Calculated properties

According to DFT (PBEsol), CoP2O6 in P4_2/mnm has a magnetization M of 0.3 Bohr magnetons per atom.

At the DFT (PBEsol) level, CuPbF6 in P-1 shows a magnetization M of 0.1 Bohr magnetons per atom.

According to PBEsol+D3(BJ)-ATM, TiReS4 in P-6m2 has a magnetization M of 0.1 Bohr magnetons per atom.

At the DFT (PBEsol) level, NiPd in C2/m shows a magnetization M of 0.5 Bohr magnetons per atom.

At the DFT (PBEsol) level, BaSrCrBiSe6 in F-43m shows a magnetization M of 0.2 Bohr magnetons per atom.

At the AM05 level, ScMn2Sb2 in P-3m1 shows a magnetization M of 0.0 Bohr magnetons per atom.

At the r2SCAN meta-GGA level, TiVO4 in I-4m2 (on the lattice of TiNbO4) shows a magnetization M of 0.2 Bohr magnetons per atom.

According to HSE06 hybrid DFT, LaFe3B4O12 in R32 (+1.5% biaxial strain in the (0001) plane, other dimensions held) (remark: not the ground state) has a magnetization M of 0.8 Bohr magnetons per atom.

According to PW91, GdN in Fm-3m has a magnetization M of 3.5 Bohr magnetons per atom. In experiments on it, the saturation moment per atom is 3.5 μB.

According to SCAN, Fe2Co3Ni3 in P4mm has a magnetization M of 1.7 Bohr magnetons per atom.

According to r2SCAN meta-GGA, FePt in Pm-3m (remark: not the ground state) has a magnetization M of 1.8 Bohr magnetons per atom. In the lab, FePt (L1_0, P4/mmm) shows a saturation moment per atom of 1.7 μB (approximate value, magnetometry).

At the BLYP level, BaYMn2O5 in P4/mmm (uniaxial [001] strain of -2.4%) (remark: not the ground state) shows a magnetization M of 0.8 Bohr magnetons per atom. As measured, unstrained BaYMn2O5 (P4/nmm) has a saturation moment per atom of 0.1056 μB (powder, magnetization).

At the DFT (PBEsol) level, CoNiGeSi in Pmm2 (+2.4% biaxial strain in the (010) plane, other dimensions held) shows a magnetization M of 0.1 Bohr magnetons per atom.

At the DFT (PBEsol) level, CoRuNi in P3m1 shows a magnetization M of 0.0 Bohr magnetons per atom.

At the PBE+U level, Li2MgMnF7 in Ima2 shows a magnetization M of 0.4 Bohr magnetons per atom.

According to PW91, MnNi3 in P4/mmm has a magnetization M of 0.8 Bohr magnetons per atom. In the lab, MnNi3 (Cu3Au type, Pm-3m) shows a saturation moment per atom of 1.1 μB (0 K, ordered state).

According to SCAN, CsCl-type MnHg in Pm-3m has a magnetization M of 0.0 Bohr magnetons per atom.

According to r2SCAN meta-GGA, Mn2PtPd in Pmmm has a magnetization M of 0.0 Bohr magnetons per atom.

At the r2SCAN meta-GGA level, TiNbO4 in P-4m2 shows a magnetization M of 0.2 Bohr magnetons per atom.

According to optB88-vdW, FeCoPt2 in Cmmm has a magnetization M of 1.4 Bohr magnetons per atom.

At the DFT (PBE) level, Fe3CoB2 in Fmm2 shows a magnetization M of 1.1 Bohr magnetons per atom.

According to TPSS, BiFeO3 in R3m has a magnetization M of 1.0 Bohr magnetons per atom. In the lab, BiFeO3 (perovskite) shows a saturation moment per atom of 0.01 μB (in a saturating field, 5 K, weak ferromagnetism of canted antiferromagnet, epitaxial film, SQUID magnetometry).

According to DFT (PBEsol), EuMnCoAs2 in I-4m2 (uniaxial [110] strain of -1.2%) has a magnetization M of 1.4 Bohr magnetons per atom.

According to DFT (PBE), CoNi3B2 in Fmm2 (+1.5% biaxial strain in (001), no Poisson relaxation) has a magnetization M of 0.2 Bohr magnetons per atom.